| Compound | Space group | Theory | Result | expt. |
|---|---|---|---|---|
| BaCa3Rh6Cu2 | R3m | MACE-MPA-0 (machine-learned potential) | elastic modulus C44 32.57 GPa; Hill-averaged Poisson ratio 0.324; longitudinal sound speed in the polycrystalline material 4.413 km/s; vt (polycrystal) 2.251 km/s; Debye temperature (elastic) 283.1 K | - |
| VCrMo2C2N2 | P-3m1 | MACE-MPA-0 (machine-learned potential) | elastic modulus C44 155.4 GPa; Hill-averaged Poisson ratio 0.308; longitudinal sound speed in the polycrystalline material 9.036 km/s; vt (polycrystal) 4.758 km/s; Debye temperature (elastic) 748.6 K | - |
| Ti2CoAl2 | R3m | EAM (force field) | elastic modulus C44 26.44 GPa; Hill-averaged Poisson ratio 0.337; longitudinal sound speed in the polycrystalline material 5.575 km/s; vt (polycrystal) 2.765 km/s; Debye temperature (elastic) 366.2 K | - |
| RbK2Cu3Bi2 | R-3m | PET-MAD-S 1.6 (machine-learned potential) | elastic modulus C44 16.14 GPa; Hill-averaged Poisson ratio 0.271; longitudinal sound speed in the polycrystalline material 2.581 km/s; vt (polycrystal) 1.446 km/s; Debye temperature (elastic) 154.0 K | - |
| Mn6PtAl | Pm-3 | r2SCAN | elastic modulus C44 46.63 GPa; maximum site-projected spin moment 3.754 Bohr magnetons; Hill-averaged Poisson ratio 0.253; longitudinal sound speed in the polycrystalline material 4.870 km/s; vt (polycrystal) 2.802 km/s; Debye temperature (elastic) 374.0 K | - |
| VNi3 | P63/mmc | PET-OMat-S (machine-learned potential) | elastic modulus C44 77.34 GPa; Hill-averaged Poisson ratio 0.303; longitudinal sound speed in the polycrystalline material 6.291 km/s; vt (polycrystal) 3.344 km/s; Debye temperature (elastic) 498.1 K | - |
| TiMoCo6 | P-6m2 | MACE-MPA-0 (machine-learned potential) | elastic modulus C44 69.71 GPa; Hill-averaged Poisson ratio 0.301; longitudinal sound speed in the polycrystalline material 5.980 km/s; vt (polycrystal) 3.190 km/s; Debye temperature (elastic) 468.1 K | - |
| rock-salt HfN | Fm-3m | LDA | elastic modulus C44 128.0 GPa; Hill-averaged Poisson ratio 0.259; longitudinal sound speed in the polycrystalline material 6.177 km/s; vt (polycrystal) 3.523 km/s; Debye temperature (elastic) 521.7 K | C44 150 GPa (295 K, neutron scattering), Poisson's ratio 0.25 (cubic), Debye temperature 291 K (NaCl type, 298 K, diffraction, X-ray Debye-Waller factors) |
| RhAu3Cu4 | I4/mmm | MACE-MPA-0 (machine-learned potential) | elastic modulus C44 71.83 GPa; Hill-averaged Poisson ratio 0.357; longitudinal sound speed in the polycrystalline material 3.858 km/s; vt (polycrystal) 1.820 km/s; Debye temperature (elastic) 249.3 K | - |
| Y3RuZn3Ge2 | P-62m | PET-MAD-S 1.6 (machine-learned potential) | elastic modulus C44 69.59 GPa; Hill-averaged Poisson ratio 0.230; longitudinal sound speed in the polycrystalline material 4.716 km/s; vt (polycrystal) 2.792 km/s; Debye temperature (elastic) 342.5 K | - |
| Mn3Co4Pt | P-4m2 | SevenNet-0 (machine-learned potential) | elastic modulus C44 63.64 GPa; Hill-averaged Poisson ratio 0.355 | - |
| CsRb3Gd4S8 | R-3m | MACE-MPA-0 (machine-learned potential) | elastic modulus C44 21.25 GPa; Hill-averaged Poisson ratio 0.243; longitudinal sound speed in the polycrystalline material 3.916 km/s; vt (polycrystal) 2.282 km/s; Debye temperature (elastic) 245.2 K | - |
| GdAgO2 | R-3m | PBEsol | elastic modulus C44 8.46 GPa; maximum site-projected spin moment 6.763 Bohr magnetons; Hill-averaged Poisson ratio 0.389 | - |
| Cd2AlO4 | I4/mmm | SevenNet-l3i5 (machine-learned potential) | elastic modulus C44 50.38 GPa; Hill-averaged Poisson ratio 0.355; longitudinal sound speed in the polycrystalline material 5.847 km/s; vt (polycrystal) 2.769 km/s; Debye temperature (elastic) 409.1 K | - |
| CaPbTeO6 | P312 | MACE-MPA-0 (machine-learned potential) | elastic modulus C44 33.77 GPa; Hill-averaged Poisson ratio 0.293; longitudinal sound speed in the polycrystalline material 4.873 km/s; vt (polycrystal) 2.637 km/s; Debye temperature (elastic) 358.2 K | - |
| EuPt | P63/mmc | PET-OMat-S (machine-learned potential) | elastic modulus C44 31.67 GPa; Hill-averaged Poisson ratio 0.306; longitudinal sound speed in the polycrystalline material 3.125 km/s; vt (polycrystal) 1.651 km/s; Debye temperature (elastic) 185.4 K | - |